{"compound": "NaPdPS₄", "space_group": "I4/mcm", "method": "r2SCAN", "average electronic part of the relative permittivity": 5.183, "mean long-wavelength refractive index": 2.277}
{"compound": "MgTiGa2", "space_group": "P4/mmm", "method": "HSE03", "computed E_gap [eV]": 0.0}
{"compound": "ScCu₂Al₃", "space_group": "P6/mmm", "method": "HSE06", "average volume per atom [A^3/atom]": 16}
{"compound": "CsCl-type PdIn", "method": "HSEsol", "computed E_gap [eV]": 0.0, "observed": "band gap = 0 eV (B2, a metal, no gap)"}
{"compound": "VCuAl₂", "space_group": "P4/mmm", "system": "with the lattice vectors of VPtAl₂", "method": "PBEsol", "basal-plane ρe-ph at 300 K [μΩ cm]": 12.57, "c-axis resistivity due to electron-phonon scattering at 300 K [μΩ cm]": 9.812, "total EPC strength λ": 0.142, "electronic mean free path ℓ at 300 K [nm]": 15.88}
{"compound": "TaVMoIr", "space_group": "F-43m", "method": "PBEsol", "average volume per atom [A^3/atom]": 15}
{"compound": "Ba2Cu3AgO4", "space_group": "C2/m", "system": "-1% uniaxial strain along [010]", "method": "r2SCAN", "average volume per atom [A^3/atom]": 17}
{"compound": "InVO4", "space_group": "F-43m", "method": "HSE06", "E_f [eV/atom]": -2.0}
{"compound": "Cd₂HgZnS₄", "space_group": "Pmm2", "method": "PBEsol", "remark": "doubtful", "average electronic part of the relative permittivity": 7.415, "mean long-wavelength refractive index": 2.723}
{"compound": "Pt₃Se₈", "space_group": "R-3", "method": "SevenNet-0 (machine-learned potential)", "lowest ω_opt(Γ) (< 0 if imaginary) [cm^-1]": 31.98}
{"compound": "Hf₆W₃Pd₂Au", "space_group": "Cmmm", "method": "r2SCAN", "average DOS within approximately ±0.4 eV of the Fermi level [states/eV per atom]": 0.692, "highest Gamma-point phonon wavenumber of the calculated cell [cm^-1]": 170.4, "ΔE_mix vs. P4/mmm Hf₂WPd and P4/mmm Hf₂WAu [meV per atom]": 4.155}
{"compound": "TiIr2", "space_group": "Cmmm", "method": "HISS", "average volume per atom [A^3/atom]": 14}
{"compound": "HfGeO₄", "space_group": "Cmmm", "system": "(001) biaxial strain, ε∥ = +3%, ε⊥ = 0", "method": "r2SCAN", "remark": "without LO-TO splitting", "top zone-centre optical mode [cm^-1]": 751}
{"compound": "ZrNiSi", "space_group": "C2/m", "method": "PBEsol", "incompressibility [GPa]": 174}
{"compound": "IrAuSn₄", "space_group": "P4/mmm", "method": "GAM", "average DOS within approximately ±0.2 eV of the Fermi level [states/eV per atom]": 0.421}
{"compound": "PtSSe", "space_group": "P3m1", "system": "at 2 GPa", "method": "BEEF-vdW", "average volume per atom [A^3/atom]": 20}
{"compound": "TiAl3-type TaPd₃", "system": "(001) biaxial strain, ε∥ = +3%, ε⊥ = 0", "method": "PBEsol", "remark": "without LO-TO splitting", "top zone-centre optical mode [cm^-1]": 184}
{"compound": "rhombohedral BN", "system": "biaxial ε∥ = +2%, (0001) plane", "method": "GFN1-xTB (tight binding)", "computed direct gap Eg,dir [eV]": 3.892, "observed": "BN (hexagonal (layered), P63/mmc): smallest direct gap = 6.42 eV (film, 300 K, photocurrent excitation spectroscopy)"}
{"compound": "AuGaSiSe4", "space_group": "I-4", "method": "r2SCAN", "remark": "without LO-TO splitting", "top zone-centre optical mode [cm^-1]": 411}
{"compound": "Hf2ZnGa3", "space_group": "R-3m", "method": "r2SCAN", "average volume per atom [A^3/atom]": 16}
{"compound": "CaZn2AlSi", "space_group": "Imm2", "method": "PET-OMat-S (machine-learned potential)", "incompressibility [GPa]": 64}
{"compound": "Sc₂Zr₂CoNiZn₂", "space_group": "I4mm", "method": "HISS", "average DOS within approximately ±0.4 eV of the Fermi level [states/eV per atom]": 0.454, "highest Gamma-point phonon wavenumber of the calculated cell [cm^-1]": 263.4}
{"compound": "Zr₃IrCoNiAl₃", "space_group": "P-6", "method": "PBEsol+DMFT", "maximum long-time d-shell magnetic moment in the paramagnetic phase [Bohr magnetons]": 0.196, "largest instantaneous d-electron local moment [Bohr magnetons]": 1.448, "m*/m_band": 1.124}
{"compound": "TaMoSiC₃", "space_group": "P3m1", "method": "TM", "E_f [eV/atom]": 0.2}